{"formula": "TiAgZnGa", "sg": "P4mm", "xc": "optB86b-vdW", "heat of formation [eV atom⁻¹]": -0.2}
{"formula": "Cu2GeSeTe2", "sg": "Cmc2_1, no. 36", "xc": "PBEsol", "shear sound speed (polycrystalline) [km/s]": 1.935, "Debye temperature from elastic constants [K]": 222.6}
{"formula": "NbOsP", "sg": "F-43m, no. 216", "xc": "PET-OMat-S (machine-learned potential)", "lowest zone-center optical phonon frequency (negative if imaginary) [cm^-1]": 228.9}
{"formula": "GeSi5", "sg": "P3m1", "case": "at 1 GPa", "xc": "HSE06", "average volume per atom [Å³/atom]": 20}
{"formula": "HfNbFe", "sg": "Imma, no. 74", "xc": "r2SCAN", "heat of formation [eV atom⁻¹]": 0.0}
{"formula": "Mg2HgZnSe4", "sg": "I-42m", "xc": "LDA", "lowest zone-center optical phonon frequency (negative if imaginary) [cm^-1]": 25.50}
{"formula": "Ir2B", "sg": "Pnnm, no. 58", "xc": "PBEsol", "lowest zone-center optical phonon frequency (negative if imaginary) [cm^-1]": -74.26}
{"formula": "Ba2CuN2", "sg": "I4/mmm, no. 139", "xc": "PBEsol", "density of states within about 0.2 eV of the Fermi energy [states/eV per atom]": 0.683, "intraband plasma frequency ω_p (isotropic average) [eV]": 2.917, "free-carrier plasma energy in the ab plane [eV]": 3.565, "orientation-averaged ρλ product [10⁻¹⁶ Ω m²]": 18.23, "basal-plane ρλ [10⁻¹⁶ Ω m²]": 12.20}
{"formula": "Li2MgZnSb2", "sg": "P-4m2, no. 115", "xc": "BLYP", "heat of formation [eV atom⁻¹]": -0.5}
{"formula": "Sr2GeI6", "sg": "R-3m, no. 166", "xc": "PET-OMAD-S+D3(BJ) (machine-learned potential)", "lowest zone-center optical phonon frequency (negative if imaginary) [cm^-1]": 18.64}
{"formula": "Y2SnS4", "sg": "C2/m, no. 12", "xc": "LDA", "heat of formation [eV atom⁻¹]": -1.7}
{"formula": "Ni3PdAg", "sg": "C2/c", "xc": "HSE06", "magnetic moment per atom [Bohr magnetons per atom]": 0.6}
{"formula": "PtAu5", "sg": "C2/m, no. 12", "case": "at a pressure of 4 GPa", "xc": "HSE12", "theoretical bandgap energy [eV]": 0.0}
{"formula": "ZrAl2Ge", "sg": "I4/mmm, no. 139", "xc": "PBEsol", "intrinsic resistivity at 300 K [uOhm cm]": 25}
{"formula": "ZrGeO4", "sg": "Cmmm", "case": "+1.5% biaxial strain in the (001) plane, other dimensions held", "xc": "WC", "theoretical bandgap energy [eV]": 1.3}
{"formula": "MgCdZn2S4", "sg": "I-42m, no. 121", "case": "under uniaxial strain of +0.75% in the [110] direction", "xc": "PET-OMAD-S+D3(BJ) (machine-learned potential)", "strain energy E_s [meV atom⁻¹]": 0.232, "applied uniaxial stress (σ > 0 for tension) [GPa]": 0.488}
{"formula": "HInS2", "sg": "R3m, no. 160", "xc": "PBEsol+D3(BJ)", "hole effective mass m_h* harmonically averaged over directions [mₑ]": 0.873, "elastic constant C11 [GPa]": 85.89, "elastic constant C12 [GPa]": 37.25, "elastic constant C13 [GPa]": 24.84, "elastic constant C33 [GPa]": 100.3}
{"formula": "Sr2CdO3", "sg": "I4/mmm, no. 139", "xc": "r2SCAN", "elastic constant C33 [GPa]": 192.3, "elastic constant C44 [GPa]": 53.02, "Poisson's ratio from the Hill-averaged bulk and shear moduli": 0.262, "speed of sound (longitudinal, polycrystalline) [km/s]": 5.468, "shear sound speed (polycrystalline) [km/s]": 3.105, "Debye temperature from elastic constants [K]": 409.5}
{"formula": "Cs2NaYCl6", "sg": "Fm-3m, no. 225", "experimental value": "volume = 30.97 Å³/atom (diffraction)", "xc": "SevenNet-l3i5 (machine-learned potential)", "average volume per atom [Å³/atom]": 32}
{"formula": "Hf2P2Se", "sg": "P-3m1", "xc": "AM05", "lowest zone-center optical phonon frequency (negative if imaginary) [cm^-1]": 61.61}
{"formula": "HGaO2", "sg": "R3m", "experimental value": "HGaO2 (α, orthorhombic, Pnma): optical gap = 5.27 eV (direct allowed, sol-gel film on quartz annealed at 300 C, UV-VIS absorption)", "xc": "vdW-DF-C09", "theoretical E_g (direct) [eV]": 3.902}
{"formula": "HfZrCo2Zn", "sg": "Imm2, no. 44", "xc": "HSE12s", "theoretical bandgap energy [eV]": 0.0}
{"formula": "RbH2I", "sg": "Pmmn, no. 59", "xc": "HISS", "theoretical bandgap energy [eV]": 5.7}
{"formula": "Ba2SrCaTe4", "sg": "P2/m, no. 10", "xc": "PBEsol", "remark": "without LO-TO splitting", "highest phonon wavenumber at q = 0 (without LO–TO splitting) [cm^-1]": 166}